When W3MoSe8 in P-6m2 (external pressure of 2 GPa) is calculated with HSE06@PBE, the calculated Eg (direct) is 1.984 eV.

When Ca2TiSnO6 in Pmm2 (at the lattice parameters of Pb2TiSnO6) is calculated with GGA-PBEsol, the calculated Eg (direct) is 3.080 eV.

When CdAlTlTe4 in I-4 is calculated with HSE06@PBE, the calculated Eg (direct) is 1.168 eV.

When NiO2 in Fd-3m is calculated with r2SCAN0, the calculated Eg (direct) is 3.701 eV.

When lanthanum niobate in Cmmm is calculated with r²SCAN, the calculated Eg (direct) is 2.802 eV. In the lab, LaNbO4 (monoclinic fergusonite, C2/c) shows a band gap of 4.35 eV (powder, UV-vis diffuse reflectance).

When BaPbSn2O6 in I-42m ((001)-plane biaxial strain: -1.5%) is calculated with GGA-PBE, the calculated Eg (direct) is 1.585 eV.

We ran PBE+U on copper scandium oxide in P-6m2 and found that its calculated Eg (direct) is 0.623 eV. As measured, CuScO2 (3-layer polytype, R-3m) has an optical gap of 3.88 eV (powder, UV-vis absorption spectra).

When WSSe in P3m1 is calculated with HSE06@PBE, the calculated Eg (direct) is 1.776 eV. When WSSe (alloy, P63/mmc) is measured, the optical gap is 1.77 eV (1 layer, micro-photoluminescence peak).

When AgInCl4 in C2/m is calculated with LDA (VWN), the calculated Eg (direct) is 1.642 eV.

We ran GGA-PBEsol on β-silicon nitride (uniaxial strain ε = +4.5% along [11-20]) and found that its calculated Eg (direct) is 4.157 eV. In the lab, unstrained Si3N4 (cubic spinel, Fd-3m) shows a band gap of 4.8 eV (powder, soft X-ray absorption and emission spectroscopy).

We ran GGA-PBEsol on Hf4CoIr3Sb4 in P-43m (uniaxial strain ∥ [111]: +3%, transverse dimensions constant) and found that its calculated Eg (direct) is 1.077 eV.

We ran HSE06@PBE on GaAlAsSb in R3m and found that its calculated Eg (direct) is 1.023 eV.